According to r2SCAN meta-GGA, ScCoH4 [No. 63] (non-spin-polarized) has a volume of 7 Å³ per atom.
At the r2SCAN meta-GGA level, ScIr4Zn3 [No. 65] shows a volume of 14 Å³ per atom.
According to r2SCAN meta-GGA, V2BeB3 [P63/mmc] has a volume of 8 Å³ per atom.
According to r2SCAN+rVV10, Cs3Mo2Br9 [No. 160] has a volume of 33 Å³ per atom. In the lab, Cs3Mo2Br9 (P63/mmc) shows a volume of 33.18 Å³/atom (diffraction).
At the r2SCAN meta-GGA level, Sr2BiOsO6 [C2/m] shows a volume of 14 Å³ per atom.
According to r2SCAN+U, MgVICl3 [No. 156] has a volume of 26 Å³ per atom.
According to r2SCAN+rVV10, ordered ZrI1.5Cl0.5 [No. 11] has a volume of 30 Å³ per atom.
At the r2SCAN+D4 level, ZrNbTe4 [P2/m] shows a volume of 29 Å³ per atom.
According to DFT (PBE), LaCuZnP2 [No. 11] has a volume of 19 Å³ per atom.
According to DFT (PBE), rock-salt HgSe [No. 225] has a volume of 24 Å³ per atom. When HgSe (F-43m) is measured, the volume is 28.15 Å³/atom (diffraction).
At the r2SCAN meta-GGA level, ordered Hg0.25Zn0.75Te [No. 115] shows a volume of 30 Å³ per atom.
At the r2SCAN+rVV10 level, CsNaSe [No. 194] shows a volume of 35 Å³ per atom. As measured, CsNaSe (P4/nmm) has a volume of 33.56 Å³/atom (diffraction).
At the DFT (PBE) level, NiP2O6 [No. 5] shows a volume of 28 Å³ per atom.
At the DFT (PBE) level, GaTeCl [No. 58] shows a volume of 33 Å³ per atom. Experimentally, it has a volume of 28.80 Å³/atom (diffraction).
According to r2SCAN+U, NiMnFe2O6 [No. 146] has a volume of 10 Å³ per atom.
At the r2SCAN meta-GGA level, CsBa2InPa2O9 [P4/mmm] shows a volume of 17 Å³ per atom.
At the r2SCAN meta-GGA level, Cs2CdCoO4 [No. 82] shows a volume of 20 Å³ per atom.
At the r2SCAN meta-GGA level, KHgScO3 [P-1] shows a volume of 16 Å³ per atom.
According to r2SCAN+U, Ca2FeNbO6 [No. 146] has a volume of 13 Å³ per atom.
According to r2SCAN+U+rVV10, FeVO4 [No. 63] has a volume of 12 Å³ per atom. Experimentally, FeVO4 (Cmcm) has a volume of 11.86 Å³/atom (diffraction).
According to HSEsol, In2Se2S [No. 109] has a volume of 33 Å³ per atom.
At the r2SCAN+rVV10 level, CsAgBr2 [No. 63] shows a volume of 33 Å³ per atom. When CsAgBr2 (Cmcm) is measured, the volume is 33.86 Å³/atom (diffraction).
At the HSE06 hybrid DFT level, CuTaS3 [No. 62] shows a volume of 20 Å³ per atom. As measured, it has a volume of 19.80 Å³/atom (diffraction).
At the r2SCAN meta-GGA level, YH3 [P63] shows a volume of 10 Å³ per atom. Measurements on YH3 (P-3c1) find a volume of 9.57 Å³/atom (diffraction).
According to r2SCAN meta-GGA, K2CuSb [No. 63] has a volume of 32 Å³ per atom.
At the r2SCAN+rVV10 level, Rb3GdF6 [No. 14] shows a volume of 21 Å³ per atom.
At the r2SCAN meta-GGA level, K4CaU3O12 [No. 229] shows a volume of 16 Å³ per atom. As measured, it has a volume of 15.76 Å³/atom (diffraction).
According to r2SCAN meta-GGA, RbH2PO4 [P2/m] has a volume of 10 Å³ per atom. When RbH2PO4 (Fdd2) is measured, the volume is 13.04 Å³/atom (diffraction).
At the r2SCAN+rVV10 level, Ag3NbSe4 [No. 121] shows a volume of 26 Å³ per atom.
According to rev-vdW-DF2, SbNS2F6 [C2/m] has a volume of 17 Å³ per atom.
At the HSE06+D3 level, VOF3 [No. 44] shows a volume of 14 Å³ per atom. Measurements on VOF3 (P21/c) find a volume of 13.02 Å³/atom (183 K, diffraction).
According to r2SCAN+rVV10, NaLaTi2O6 [R32] has a volume of 11 Å³ per atom.